formula, space group, case, theory, remark, highest phonon wavenumber at q = 0 (without LO–TO splitting) [cm-1], experiment
Ag4Cu5, I4/mmm, -, EAM (force field), doubtful: it relaxed to a cell whose proportions differ from the given one's by over 8%; without LO-TO splitting, 230, -
tetragonal La2CoO4, I4/mmm, -, PET-OMat-S (machine-learned potential), without LO-TO splitting, 647, -
BeZnSeTe, Pmm2, -, r2SCAN, without LO-TO splitting, 483, -
tantalum niobium indium germanide (TaNbInGe), P-3m1, -, HSE06, doubtful: it relaxed to a cell whose proportions differ from the given one's by over 8%; without LO-TO splitting, 310, -
Mg-Sc-Fe compound MgSc2Fe, P4/mmm, "+2% biaxial strain in the (001) plane, other dimensions held", HSE12, without LO-TO splitting, 291, -
magnesium titanium sulfide (Mg6TiS8), Fm-3m, -, PBEsol, without LO-TO splitting, 359, -
Fe-Ga compound FeGa, Pm-3m, -, PBEsol, without LO-TO splitting, 266, -
C8H6I4, P-1, at 1.5 GPa, PET-OMAD-S+D3(BJ) (machine-learned potential), without LO-TO splitting, 3065, -
Y-Ni-Cu compound YNiCu, Pmma, -, HSE06, without LO-TO splitting, 238, -
Mn2AgSnS4, I-4, -, MACE-MPA-0 (machine-learned potential), without LO-TO splitting, 265, -
Mn-Fe-Pt-Pd compound MnFe2PtPd2, C2/m, -, PET-OMat-S (machine-learned potential), without LO-TO splitting, 226, -
cesium palladium hydride (Cs2PdH6), Fm-3m, -, PET-MAD-S 1.6 (machine-learned potential), without LO-TO splitting, 2022, -
CrW3C2N2, P3m1, -, HSE06, without LO-TO splitting, 750, -
BaNi2Sb2, I4/mmm, -, SevenNet-0 (machine-learned potential), without LO-TO splitting, 172, -
barium chromium selenide (BaCrSe3), Pm-3m, -, r2SCAN, not the ground state; without LO-TO splitting, 177, -
wurtzite mercuric telluride, P6_3mc, -, r2SCAN, without LO-TO splitting, 134, "HgTe (zinc blende, F-43m): highest zone-centre phonon = 116 cm⁻¹ (film, 1.5 K, resonant Raman scattering)"
Zr-Rh-Al compound ZrRhAl5, P4/mmm, -, SevenNet-l3i5 (machine-learned potential), without LO-TO splitting, 332, -
C5FeO5, C2/c, -, PET-OMAD-S+D3(BJ) (machine-learned potential), without LO-TO splitting, 2095, "highest zone-centre phonon = 2116 cm⁻¹ (120 K, Raman spectroscopy)"
LAO (LaAlO3), Pm-3m, on the lattice of LaTiO3, PBEsol, without LO-TO splitting, 547, -
GePTe3, R-3, -, MACE-MPA-0+D3(BJ) (machine-learned potential), without LO-TO splitting, 262, -
rhenium iron cobalt germanide (ReFeCoGe), F-43m, -, PBEsol, without LO-TO splitting, 222, -
magnesium lutetium bismuth oxide (Mg2LuBiO6), R3, -, PBEsol, without LO-TO splitting, 605, -
Lu2SiSe, R-3m, -, MACE-MPA-0 (machine-learned potential), without LO-TO splitting, 278, -
Sc-Ru-Ir-Pb compound Sc3RuIr2Pb3, P-62m, -, PET-OMAD-S (machine-learned potential), without LO-TO splitting, 235, -
InLaAu2Zn2, C2/m, -, PBEsol, doubtful: it relaxed to a cell whose proportions differ from the given one's by over 8%; without LO-TO splitting, 173, -
Pd8AgAu, P2/m, -, SevenNet-0 (machine-learned potential), without LO-TO splitting, 173, -
scandium bismuth sulfide (Sc4BiS3), Pmmm, -, MACE-MPA-0 (machine-learned potential), without LO-TO splitting, 362, -
TaRh2Al, P4/mmm, -, HSE06, without LO-TO splitting, 347, -
MnFe14Al, Cmmm, -, MACE-MPA-0 (machine-learned potential), without LO-TO splitting, 355, -
TaTi3SiC2, Cmcm, -, PET-MAD-S 1.6 (machine-learned potential), without LO-TO splitting, 683, -
As3SbSTe5, R3m, -, PET-OMat-S+D3(BJ) (machine-learned potential), without LO-TO splitting, 226, -
Ta-Ru compound TaRu2, P6_422, -, PBEsol, without LO-TO splitting, 222, -